Calculated properties

| Formula | Space group | Method | Bulk modulus B0 [GPa] | experiment |
|---|---|---|---|---|
| SrNb4VO12 (strontium niobium vanadium oxide) | P1 | r²SCAN+U | 111 | - |
| NaRhTe2 (sodium rhodium telluride) | P-3m1 | r²SCAN+rVV10 | 51 | - |
| CuBe2GaTe4 | I-42m | r²SCAN+rVV10 | 60 | - |
| RbAgZrS3 | Cmcm | r²SCAN+rVV10 | 43 | - |
| ScCo3C | Pm-3m | r2SCAN | 176 | - |
| Sc2TeS2 | Fddd | r2SCAN | 57 | - |
| Ti3PtN (titanium platinum nitride) | Cmcm | r2SCAN | 204 | - |
| Nb3Mo intermetallic | Fm-3m | r2SCAN | 197 | Nb0.75Mo0.25 (alloy, Im-3m): bulk modulus 188.8 GPa (298 K, ultrasonic pulse superposition) |
| TaMnGe (tantalum manganese germanide) | P-62m | r2SCAN | 161 | - |
| hexagonal Mn3Ge | P6_3/mmc | r2SCAN | 70 | bulk modulus 65.9 GPa (hexagonal kagome, antiferromagnetic, single crystal, 300 K, resonant ultrasound spectroscopy) |
| RbCu5Se3 (rubidium copper selenide) | Pmma | r2SCAN | 36 | - |
| RaSiO3 | R-3m | r2SCAN | 139 | - |
| ordered Ga0.25Al1.75O3 | R-3 | r2SCAN | 254 | - |
| K6CoS4 (potassium cobalt sulfide) | P6_3mc | r2SCAN | 25 | - |
| Zr3Fe4Si4 (zirconium iron silicide) | Immm | r2SCAN | 152 | - |
| CuMg2GaSe4 (copper magnesium gallium selenide) | I-4 | r²SCAN+rVV10 | 60 | - |
| Ga4Bi3As (gallium bismuth arsenide) | P-43m | r²SCAN+rVV10 | 50 | - |
| LiCa4In3 intermetallic | R32 | r2SCAN | 34 | - |
| Ti3Ir2In3 intermetallic | P-62m | r2SCAN | 150 | - |
| KB6 | Pm-3m | r2SCAN | 139 | - |
| PtMnSeO6 | P-31c | r²SCAN+U | 144 | - |
| Cd4BeTe5 (cadmium beryllium telluride) | I-4 | r²SCAN+rVV10 | 46 | - |
| K5Bi2Sb2 (potassium bismuth antimonide) | C2/m | r2SCAN | 15 | - |
| CaLaMg intermetallic | P4/nmm | r²SCAN+rVV10 | 25 | - |